Ba₅Pd₄Cu₄ (space group R3̄m, #166) by r2SCAN+rVV10 → density 6.24 g/cm³, energy above competing phases 51 meV/atom, cohesive energy 3.80 eV/atom, states at Fermi level 0.45 per eV per atom
Cs₃Ag (space group Cmcm, #63), (010)-oriented surface by r²SCAN → work function 2.01 eV
Cu2SiTe3 (space group Cmc21) by HSE06 → volume 26.3 Å³ per atom
Cs₃MgTiBr₉ (space group P6₃22, #182) by r²SCAN → volume 34.4 Å³ per atom
phosphorus nitride imide (PN₂H) (space group P2₁2₁2₁, #19) by r2SCAN+rVV10 → bulk modulus 70 GPa
TlNbO₂Br₂ (space group Amm2, #38) by r2SCAN+rVV10 → volume 23.1 Å³ per atom
Cd₃Zn₁₇O₂₀ (space group Pmm2, #25) by PBE0 → volume 12.5 Å³ per atom
olivine-type Mg₂SnSe₄ by r2SCAN+rVV10 → net moment 0.00 μB per atom
LiErHg₂ (space group Fm3̄m, #225) by r²SCAN → shear modulus 13 GPa, Young's modulus 36 GPa
CdAlBiTe (space group R3m) by r2SCAN+rVV10 → density 5.98 g/cm³, energy above competing phases 12 meV/atom, cohesive energy 2.78 eV/atom
Cs8Hf5O2H2F30 (space group P-1) by r2SCAN+rVV10 → bulk modulus 28 GPa
W2Si3As3SeS3 (space group P-6) by r2SCAN+D4 → energy of formation -0.46 eV per atom
LiSiC₂ (space group I4̄m2, #119) by r²SCAN → volume 15.3 Å³ per atom
CaVP4O12 (space group C2/c) by r2SCAN+U (remark: without scattering by spins) → lattice thermal conductivity along a at 300 K by the Boltzmann equation in r2SCAN+U 1.08 W/(m K), lattice thermal conductivity along b at 300 K by the Boltzmann equation in r2SCAN+U 1.29 W/(m K), lattice thermal conductivity along c at 300 K by the Boltzmann equation in r2SCAN+U 1.20 W/(m K), lattice thermal conductivity in its best direction at 300 K by the Boltzmann equation in r2SCAN+U 1.40 W/(m K), mean lattice thermal conductivity with one isotope of each element at 300 K by the Boltzmann equation in r2SCAN+U 1.24 W/(m K)
Sc3NbN4 (space group Pm-3m), spin-orbit: if heavy by r²SCAN → resistivity at 300 K of a square wire 8 nm wide in r2SCAN, with any correction for spin-orbit coupling 29.1 μΩ cm
corundum-type chromic oxide by r²SCAN → volume 9.6 Å³ per atom [lab value: volume = 9.64 Å³/atom (diffraction)]